Ca2Cu17 [No. 166] by r2SCAN → incompressibility 117 GPa
ThRu2Al10 [No. 63] by r2SCAN → incompressibility 128 GPa
BaBe3O4 [No. 190] by r2SCAN → incompressibility 144 GPa
La5AuTe4 [No. 87] by r2SCAN+rVV10 → incompressibility 60 GPa
pseudowollastonite-type SrGeO3 [C2/c] by r2SCAN → incompressibility 71 GPa [measured: SrGeO3 (Pm-3m): bulk modulus = 194 GPa (powder X-ray diffraction in a diamond anvil cell)]
CuZn2AlSe4 [No. 121] by r2SCAN → incompressibility 68 GPa
Pb6WO6(BO3)2 [No. 63] by r2SCAN+rVV10 → incompressibility 44 GPa
calcite-type aluminum orthoborate [No. 167] by r2SCAN+rVV10 → incompressibility 231 GPa [measured: bulk modulus = 207.2 GPa (synchrotron powder XRD in a diamond anvil cell at room temperature)]
CaZrAs2 [No. 166] by r2SCAN+rVV10 → incompressibility 79 GPa
Zr4CN [No. 12] by r2SCAN → incompressibility 136 GPa
Zn2SnGeP4 [I-4] by r2SCAN+rVV10 → incompressibility 81 GPa
ZnIn2SiN4 [No. 121] by r2SCAN → incompressibility 169 GPa
CaMnSnO4 [No. 26] by r2SCAN+U → incompressibility 145 GPa
CaCrO3 [Pnma] by r2SCAN+U → incompressibility 196 GPa [measured: bulk modulus = 189 GPa (perovskite, 298 K, high-pressure x-ray diffraction)]
La3SiN4F [No. 62] by r2SCAN → incompressibility 136 GPa
Sc5Ga2Sb2 [Cmce] by r2SCAN → incompressibility 77 GPa
ordered PtIn0.5Ga0.5 [No. 11] by r2SCAN → incompressibility 134 GPa
tetragonal La2CoO4 [No. 139] by r2SCAN → incompressibility 157 GPa
Hf2GaC [No. 194] by r2SCAN → incompressibility 150 GPa
Dy2CO [No. 15] by r2SCAN → incompressibility 144 GPa
cubic PbHfO3 [Pm-3m] by r2SCAN → incompressibility 179 GPa [measured: PbHfO3 (orthorhombic perovskite, Pbam): bulk modulus = 142 GPa]
Sr2Pd3Bi5 [Cmc21] by r2SCAN+rVV10 → incompressibility 68 GPa
strontium selenate [No. 14] by r2SCAN → incompressibility 61 GPa
Ni4O(PO4)2 [No. 14] by r2SCAN+U → incompressibility 142 GPa
orthorhombic scandium molybdate by r2SCAN → incompressibility 33 GPa
hexagonal Li3Sb [P63/mmc] by r2SCAN → incompressibility 30 GPa
CrNi9Ge2 [P4/mmm] by r2SCAN → incompressibility 210 GPa
CaNb2O4 [No. 57] by r2SCAN → incompressibility 167 GPa
Ag3HfTe4 [No. 215] by r2SCAN → incompressibility 15 GPa
Y3ZrN4 [No. 12] by r2SCAN → incompressibility 191 GPa
Ba2O [No. 129] by r2SCAN → incompressibility 19 GPa
CuCrSnS4 [No. 91] by r2SCAN → incompressibility 88 GPa